Q: What does r²SCAN+U give for rhombohedral YCrO₃ (space group R3c)?
A: The maximum magnetic moment on an individual atom is 2.37 Bohr magnetons, the magnetic polarization J is 0.00 T and the energy of the lowest non-ferromagnetic order relative to the ferromagnetic state is -31 meV per magnetic atom.
In experiments on YCrO3 (orthorhombic perovskite, Pnma), the ordered moment is 2.45 μB (for Cr, 12 K, neutron powder diffraction).